DFT results

According to PBEsol+SOC, LuN2 (Fm-3m) (in the unit cell of NpN2) has a calculated band gap of 0.00 eV.

At the HSE06 level, MgAg2MnO4 (P2/m) (-0.75% (001) biaxial strain) shows a longest distance from Ag to its first shell of neighbours of 2.090 Å and a strain normal to the (001) plane of 0.268 %.

According to r2SCAN, Ru4IrCoSi2 (P-4m2) (remark: doubtful) has a formation energy of -0.04 eV per atom.

According to r2SCAN, CsRbPdC2 (P3m1) has a mean electron effective mass of 0.54 electron masses.

At the PBEsol level, HfTiMo2O10 (P-1) (uniaxial [001] strain of +2.4%) (remark: doubtful) shows a hole mass (harmonic mean over directions) of 0.670 m_e.

According to PBEsol, WMoP2As2 (Cm) has a calculated band gap of 0.00 eV.

At the SevenNet-0 (machine-learned potential) level, MnAu4Mg3 (I4/mmm) shows a volume of 17.6 Å³ per atom.

According to PBEsol+SOC, CoNi (P4/nmm) has a density of states within about 0.2 eV of the Fermi level of 1.195 states/eV per atom, a largest spin moment on one atom of 1.638 μB and a largest orbital moment on one atom, in size of 0.073 μB. Measurements on CoNi (alloy, Fm-3m) find an ordered moment of 1.8 μB (for Co, neutron diffuse scattering).

At the r2SCAN level, Ca2FeMoO6 (P4/mmm) (remark: doubtful) shows a formation energy of -2.50 eV per atom.

At the LDA level, Fe3Cu (P4/mmm) (in the unit cell of Fe3Ir) shows a density of states within about 0.2 eV of the Fermi level of 0.830 states/eV per atom, a mean Fermi velocity of 2.385 10⁵ m/s, a spin polarisation near the Fermi level of -44.75 % and a largest spin moment on one atom of 2.580 μB.

At the r2SCAN level, TlAlF6 (R-3) (remark: doubtful: two programs disagree under PBEsol) shows a hole mass (harmonic mean over directions) of 2.716 m_e and a Poisson's ratio (Hill average) of 0.173.

At the PBEsol level, ErSb2O4Cl (P4/mmm) shows a formation energy of -2.08 eV per atom.